crystal; space group; case; functional; remark; result; experiment
orthorhombic ordered GaP0.25Sb0.75; Cmmm; -; DFT (PBEsol); -; volume 21 Å³ per atom; -
trigonal AgAlSe2; P3m1; +1.5% uniaxial strain along [1-100]; DFT (PBEsol); -; computed smallest direct gap 1.017 eV; unstrained AgAlSe2 (chalcopyrite, I-42d): band gap 2.55 eV
Cs2CdBr; Cmcm; -; DFT (r2SCAN); -; computed band gap 0.0 eV; -
L12 Ni3Pd; -; -; DFT (PBEsol); -; "density of states within about 0.2 eV of the Fermi level 1.630 states/eV per atom; mean Fermi velocity 2.622 10⁵ m/s; spin polarisation near the Fermi level -77.33 %; shear modulus (Hill average) 98.00 GPa; Young's modulus (Hill average) 255.8 GPa; elastic constant C11 303.8 GPa"; -
hexagonal BaPt4Au; P-6m2; -; hybrid DFT (HSE06); -; computed band gap 0.0 eV; -
monoclinic CaGe3S4; Pm; -; r²SCAN+rVV10; doubtful: this method may have relaxed the cell to another structure than the given one; volume 21 Å³ per atom; -
orthorhombic TiTaGe; Pmmn; -; optB88-vdW; doubtful: it includes the strain energy of another functional's geometry; formation energy -0.4 eV per atom; -
rhombohedral SrSb2HfO6; R3; -; mBEEF; doubtful; computed smallest direct gap 4.112 eV; -
orthorhombic KRbAsOF5; Imm2; -; r²SCAN+D4; -; electron effective mass 0.80 electron masses; -
rhombohedral In3GaAlSb5; R3m; -; DFT (PBEsol); -; "shear modulus (Hill average) 23.00 GPa; Young's modulus (Hill average) 59.12 GPa; elastic constant C11 79.71 GPa; elastic constant C12 31.19 GPa; elastic constant C13 25.94 GPa; elastic constant C33 87.50 GPa"; -
tetragonal BaMnAs; P4/nmm; on the lattice of BaMnP; HSEsol; -; magnetic moment 1.3 μB per atom; -
rhombohedral BaIrGa2; R-3m; -; DFT (r2SCAN); -; volume 24 Å³ per atom; -
PdPtSb2; P-3m1; -; HISS; -; density of states within about 0.2 eV of the Fermi level 0.379 states/eV per atom; -
monoclinic Mg2HfO4; C2/m; -0.75% biaxial strain in the (100) plane; DFT (r2SCAN); -; "energy relative to the unstrained cell 1.199 meV/atom; mean in-plane stress, positive in tension -2.017 GPa"; -
rhombohedral In3AlSb2As2; R3m; -; BEEF-vdW; -; volume 32 Å³ per atom; -
rhombohedral ScBiO3; R-3; at 2 GPa; DFT (r2SCAN); -; volume 14 Å³ per atom; ScBiO3 (C2) at ambient pressure: volume 13.73 Å³/atom (diffraction)
ZnNi2Si2; I4/mmm; -; DFT (PBEsol); -; formation energy -0.2 eV per atom; -
BaRhAg2; R3m; -; SOGGA11; -; volume 28 Å³ per atom; -
rhombohedral W2VMoC4; R3m; -; r²SCAN+SOC; doubtful: it includes the strain energy of another functional's geometry; formation energy 0.0 eV per atom; -
orthorhombic ordered Sn0.25Ge0.75; Imm2; -; PET-OMat-S (machine-learned potential); -; formation energy 0.1 eV per atom; -
orthorhombic Y2RuNiZn; Imm2; -; mBEEF; -; computed band gap 0.0 eV; -
tetragonal Mg8Cu2AlZn; P422; +1% uniaxial strain along [001]; SevenNet-l3i5 (machine-learned potential); -; "energy relative to the unstrained cell 0.367 meV/atom; uniaxial stress, positive in tension 0.595 GPa"; -
MgCdPb2P4; I-4; -; r²SCAN+rVV10; -; volume 26 Å³ per atom; -
tetragonal BeCu2; I4/mmm; on the lattice of BeAu2; DFT (r2SCAN); -; "mean distance to the nearest neighbour 2.519 Å; mean distance from the Cu site to its 4 nearest neighbours 2.519 Å"; -
HfTiO4; I41/amd; -; PET-OMAD-S (machine-learned potential); -; bulk modulus 201 GPa; HfTiO4 (columbite-type (alpha-PbO2), disordered cations, Pbcn): bulk modulus 147 GPa (ceramic, 300 K, high-pressure x-ray diffraction)
orthorhombic Ti2FeSn3; Cmmm; -; DFT (PBEsol); not the ground state; "density of states within about 0.2 eV of the Fermi level 0.761 states/eV per atom; spin polarisation near the Fermi level 20.10 %; shear modulus (Hill average) 48.58 GPa; Young's modulus (Hill average) 125.0 GPa; largest spin moment on one atom 1.630 μB; Poisson's ratio (Hill average) 0.287"; -
rhombohedral Ge9C; R3m; +0.8% uniaxial strain along [0001]; DFT (r2SCAN); -; "density of states within about 0.2 eV of the Fermi level 0.064 states/eV per atom; energy relative to the unstrained cell 0.708 meV/atom; uniaxial stress, positive in tension 1.373 GPa"; -
tetragonal ZrS; P4/nmm; -1.6% biaxial strain in the (110) plane; rev-vdW-DF2; -; "density of states within about 0.2 eV of the Fermi level 0.649 states/eV per atom; energy relative to the unstrained cell 10.08 meV/atom; mean in-plane stress, positive in tension -5.936 GPa"; -
tetragonal ordered ZnSe0.5Te0.5; I-42d; -; DFT (PBEsol); doubtful; static dielectric constant 11; -
cubic PdCuAl2; Fm-3m; -; AM05; -; formation energy -0.6 eV per atom; -
tetragonal ordered Sc0.5Al0.5N; I41/amd; -1.5% biaxial strain in the (110) plane; r²SCAN+rVV10; -; volume 10 Å³ per atom; -
rhombohedral LaMnCo2; R-3m; -; DFT (r2SCAN); -; "density of states within about 0.2 eV of the Fermi level 1.147 states/eV per atom; mean Fermi velocity 2.631 10⁵ m/s; spin polarisation near the Fermi level -61.43 %; largest spin moment on one atom 3.605 μB"; -